| crystal | symmetry | case | theory | remark | result | experimental value |
|---|---|---|---|---|---|---|
| Cs₃TlF₆ | I4/mmm | - | DD-RSH-CAM | - | strong-absorption edge at α = 10 × 10⁴ cm⁻¹ 9.432 eV; R(589 nm) 2.872 %; index of refraction at 589 nm 1.408; extinction coefficient at 589 nm 0.000; index of refraction at 193 nm 1.469; extinction coefficient at 193 nm 0.000 | - |
| C6H6N4O2 | P-1 | -2% biaxial strain in the (100) plane | rVV10 | - | strain energy per atom 0.967 meV per atom; avg. in-plane stress (+ = tension) -1.036 GPa | - |
| ordered Ta₀.₂₅Nb₀.₇₅As₀.₂₅P₀.₇₅ | Cm | at p = 5 GPa | PBEsol | - | cell volume per atom 15.5 Å3/atom | - |
| Hf4ZrSTe9 | Cm | - | r²SCAN+rVV10 | - | electronic density of states near the Fermi level (within about 0.4 eV) 0.204 states/eV per atom | - |
| ordered Mg₀.₅Hg₀.₅Se | I4̄2d | - | PBEsol | - | cell volume per atom 27.4 Å3/atom | - |
| Li₂AgSb | Amm2 | at the lattice parameters of In₂AgSb | MS-PBEl | - | calculated band gap Eg 0.00 eV | - |
| Mo₂ReS₄Se₂ | Cm | - | LDA | - | electronic density of states near the Fermi level (within about 0.2 eV) 0.576 states/eV per atom | - |
| Fe₆Co | R3̄m | at p = 1.5 GPa | rVV10 | - | electronic density of states near the Fermi level (within about 0.2 eV) 0.863 states/eV per atom; spin polarization P close to the Fermi level 37.09 %; largest on-site spin moment 2.519 μ_B; spin-orbit-induced magnetic anisotropy energy (positive for an easy axis) 0.003 meV per atom; K_MCA (> 0 for an easy axis) 0.040 MJ/m³; M_orb for the most magnetic atomic species 0.049 μ_B | - |
| SeO₂ | P2₁2₁2₁ | +2.4% shear deformation between [100] and [001] | MGGAC | - | hole conductivity effective mass (directional harmonic mean) 6.393 m0 | - |
| SnPtS₂Te₂ | Imm2 | - | HSE06 | doubtful | calculated band gap Eg 0.24 eV | - |
| NaH6PO6 | P212121 | at 5 GPa | r²SCAN | doubtful: two programs disagree under PBEsol | length of lattice vector c 11.22 Å | NaH6PO6 (P212121): a = 6.606, b = 7.275, c = 11.384 Å (diffraction, on the paper's own axes) |
| C₁₆H₁₁ClO | P1 | ε_[010] = +2.25%, uniaxial | HSE06+D3(BJ) | - | calculated band gap Eg 3.10 eV | - |
| Ni₂PtAl₃ | P3m1 | - | rVV10 | - | electronic density of states near the Fermi level (within about 0.2 eV) 0.531 states/eV per atom | - |
| Mg3BN3 | P4/mmm | - | r²SCAN | doubtful | hole conductivity effective mass (directional harmonic mean) 1.037 m0 | - |
| SbOBr | P4/nmm | +1.5% biaxial strain in the (001) plane | HSE12 | - | calculated Eg (direct) 3.169 eV; hole conductivity effective mass (directional harmonic mean) 0.719 m0 | - |
| SrVF₆ | R3̄m | - | PBEsol | - | net spin moment 0.12 μ_B/atom | - |
| Nb₆AgHg₃ | Amm2 | - | HSE06 | - | E_form 0.07 eV per atom | - |
| FeCu3Ni3 | I4mm | - | EAM (force field) | - | B0 143 GPa | - |
| HfCoGe | Pnma | - | PBEsol | - | cell volume per atom 14.7 Å3/atom | - |
| MgMnSe₂ | P4̄m2 | - | GW (G0W0 from r²SCAN) | - | calculated band gap Eg 2.71 eV | - |
| ordered Sc₀.₂₅In₀.₇₅N | Pm3̄m | - | LDA | - | cell volume per atom 12.0 Å3/atom | - |
| Sr₂FeMoO₆ | I4/mmm | - | PBEsol | - | net spin moment 0.40 μ_B/atom | saturation moment per atom 0.3 μB (double perovskite, polycrystal, reduced by Fe/Mo antisite disorder) |
| Bi₂S₂Se | R3̄m | - | rev-vdW-DF2 | - | B0 35 GPa | - |
| VCrB2 | Amm2 | +2.25% biaxial strain in the (001) plane, other dimensions held | BLYP | - | calculated band gap Eg 0.00 eV | - |
| 1T-CrTe₂ | - | - | rev-vdW-DF2 | - | electronic density of states near the Fermi level (within about 0.2 eV) 0.514 states/eV per atom; Fermi velocity averaged over the Fermi surface 5.161 10⁵ m/s; spin polarization P close to the Fermi level 49.13 %; largest on-site spin moment 2.667 μ_B | - |
| Ru₃Co₂ | I4/mmm | ε_[001] = -1.2%, uniaxial | HSEsol | - | calculated band gap Eg 0.00 eV | - |
| Rh₃Pt | I4/mmm | - | PBEsol | - | electronic density of states near the Fermi level (within about 0.2 eV) 1.470 states/eV per atom | - |
| Zn₄O₃S | I4̄2m | ε_[110] = +0.8%, uniaxial | r²SCAN | - | effective mass of electrons 0.18 m0 | - |
| AgH₂OCl | Pmma | +1% biaxial strain parallel to (001) | PET-MAD-S 1.6 (machine-learned potential) | - | strain energy per atom 0.261 meV per atom; avg. in-plane stress (+ = tension) 0.292 GPa | - |
| TiNb₂TaC₄ | P2/m | at the lattice parameters of TiW₂TaC₄ | PBEsol | - | calculated band gap Eg 0.00 eV | - |
| PtTe₂ | P6₃/mmc | - | LDA | doubtful: it includes the strain energy of another functional's geometry | energy relative to the 1T phase 283.9 meV per atom | - |
| CaAl2Bi2 | R-3m | - | PBEsol | - | calculated band gap Eg 0.00 eV | - |